First-principles data

## Cu2MnSn [Cmcm], (001) surface, 4.3 Å film
r2SCAN results
density of states within about 0.2 eV of the Fermi energy: 0.422 states/eV per atom
maximum site-projected spin moment: 4.116 μ_B

## galena (PbS) [Fm-3m], neutral S interstitial, 32-atom cell
PBE results
computed largest eigenvalue gap in the neighborhood of the Fermi level: 0.428 eV
computed energy gap between occupied and unoccupied states: 0.428 eV
expt.: undoped PbS (cubic, Fm-3m): band gap 0.41 eV (298 K)

## clinocervantite (antimony tetroxide), (001) surface, 14.3 Å film
r2SCAN results
average distance from each atom to its closest neighbor: 1.998 Å
geometric slab thickness excluding atomic radii: 13.59 Å
separation of the closest pair of atoms: 1.946 Å

## AgCuI2 [P3m1], (11-20) surface, 8.6 Å film
PBEsol results
computed electronic band gap: 1.55 eV

## Mg2H2O3 [P-3m1], N atom occupying an O lattice site (6-fold site), 1 in 12
r2SCAN+D3(BJ) results
unit-cell edge length a: 3.071 Å
lattice constant c: 7.182 Å
⟨d⟩ from the doped site to its 6 NNs: 2.163 Å
lattice volume change on a per-atom basis: 2.017 %

## ordered AlP0.75Sb0.25 [P1], Ge atom occupying a P lattice site (site 2 of 3), 1 in 12
LDA results
remark: doubtful: it includes the strain energy of another functional's geometry
energy of substitution: 1.91 eV

## NiAl [R-3m], (11-20) surface, 6.8 Å film
LDA results
E_vac − E_F: 4.41 eV
expt.: NiAl (Pm-3m): work function 4.8 eV (single crystal, (110) face)

## CdAl2S4 (cadmium thioaluminate) [I-4], Mg atom occupying an Al lattice site (site 1 of 2), 1 in 10
LDA results
unit-cell edge length a: 5.418 Å
lattice constant c: 10.22 Å
⟨d⟩ from the doped site to its 4 NNs: 2.411 Å
lattice volume change on a per-atom basis: 0.170 %

## HfTi2ZrS8 [P2/m], neutral Hf on the Ti site (site 1 of 2), 24-atom cell, from the pure elements
MACE-MPA-0+D3(BJ) (machine-learned potential) results
E_f: -0.88 eV

## wurtzite CdTe [P63mc], (10-10) surface, 4.0 Å film
HSE06@PBE results
computed electronic band gap: 2.37 eV
expt.: CdTe (P63mc): band gap 1.47 eV (film, UV-Vis absorption)

## In3Ga3AsSb5 [Cm]
PBE+D3 results
mean atomic volume: 31.6 Å3/atom

## NaKCl2 [Cmcm]
PBEsol results
directional harmonic mean hole mass ⟨1/m_h*⟩⁻¹: 4.843 m0